Ga$_6$PAs$_3$Sb$_2$ (space group P3m1, No. 156), lattice fixed to that of In$_6$PAs$_3$Sb$_2$ by PBE -> density of states within about 0.4 eV of the Fermi level 0.478 states/eV per atom
Ge$_2$SbAsTe$_5$ (space group P3m1, No. 156), -1.5% biaxial strain parallel to (0001) by rev-vdW-DF2 -> volume 28.4 Å³/atom
Y$_2$Se$_2$HI (space group Pmm2, No. 25), (010) biaxial strain, ε$_∥$ = +3%, ε$_⊥$ = 0 by LDA (remark: doubtful: the gap is so narrow that the bands may be crossed or inverted) -> calculated band gap 0.05 eV
In$_2$AlP$_2$As (space group P3m1, No. 156), at a pressure of 1 GPa by HSE06@PBE -> calculated band gap 1.61 eV
TaNbS5 (space group Amm2), at 6 GPa by PET-OMat-S (machine-learned potential) -> volume 22.9 Å³/atom
barium lead hafnium oxide BaPbHf$_2$O$_6$ (space group Amm2, No. 38) by SevenNet-0 (machine-learned potential) -> bulk modulus 144 GPa
LuScO$_2$I$_2$ (space group P4mm, No. 99) by SevenNet-l3i5+D3(BJ) (machine-learned potential) (remark: without LO-TO splitting) -> highest zone-center phonon 527 cm-1
Ge5SiN8 (space group Pm) by revPBE -> formation energy -0.03 eV/atom
ordered Ge$_{0.25}$Si$_{0.75}$C (space group Pmm2, No. 25), at a pressure of 2 GPa by GFN1-xTB (tight binding) -> density of states within about 0.2 eV of the Fermi level 0.227 states/eV per atom
Zn2As2O7 (space group C2/m), +2% biaxial strain in the (010) plane by r2SCAN -> electron effective mass 0.30 m_e
ordered Si$_{2.5}$Ge$_{0.5}$C$_2$ (space group I$\bar{4}$m2, No. 119) by MACE-MPA-0 (machine-learned potential) -> formation energy -0.08 eV/atom
ordered In$_{0.25}$Sc$_{0.25}$Al$_{0.5}$N (space group P3m1, No. 156) by PET-OMat-S (machine-learned potential) -> volume 12.9 Å³/atom
ordered Ta$_{0.5}$Nb$_{1.5}$CN (space group R$\bar{3}$m, No. 166), +0.8% biaxial strain parallel to (0001) by MACE-MPA-0 (machine-learned potential) -> energy relative to the unstrained cell 1.743 meV/atom, mean in-plane stress, positive in tension 3.159 GPa
Ti-Al compound TiAl$_2$ (space group Cmmm, No. 65), +0.75% biaxial strain parallel to (001) by PET-OMat-S (machine-learned potential) -> volume 16.1 Å³/atom [experiment: unstrained TiAl2 (Cmmm): volume 16.09 Å³/atom (diffraction)]
HfNb$_2$CN$_2$ (space group P3m1, No. 156) by r2SCAN -> volume 11.2 Å³/atom
lead manganese nitride Pb$_2$MnN$_2$ (space group I4/mmm, No. 139) by LDA -> magnetic moment 0.60 μB/atom